Computed values

- SnPb6Si [P3m1]: HSEsol computed E_gap 0.0 eV
- CsKLi₂ZrSe₄ [P2]: DFT-HSE06 computed E_gap 3.4 eV
- Sc3AlN [P63/mmc]: HSE12 computed E_gap 0.0 eV
- B₂AsSb [P4̄m2], -0.75% [001] uniaxial strain: DFT-r2SCAN computed E_gap 0.9 eV
- NaBiSeTe [R3m]: r2SCAN+D3(BJ) computed E_gap 1.5 eV
- Cr3Si [Pm-3n], -3.6% biaxial strain in the (001) plane: DFT-HSE06 computed E_gap 0.0 eV [lab value: unstrained Cr3Si (A15, Pm-3n): band gap = 0 eV (metallic, no gap)]
- TaTe₄ [P4/mcc], [110], [001] shear strain component = +3.38%: DFT-r2SCAN computed E_gap 0.0 eV [lab value: unstrained TaTe4 (P4/mcc): band gap = 0 eV (metallic, no gap)]
- BiVO4 [I41/amd], on the lattice of YVO4: DFT-HSE06 computed E_gap 3.3 eV
- CuAg2 [Fmmm]: HISS computed E_gap 0.0 eV
- ThOsH₆ [R3̄m]: DFT-HSE06 computed E_gap 3.2 eV
- SrAl₂S₂Se₂ [Cccm]: r2SCAN+D4 computed E_gap 4.0 eV
- MnFeZn₄ [P4/mmm], +1.6% [100] uniaxial strain: DFT-HSE06 computed E_gap 0.0 eV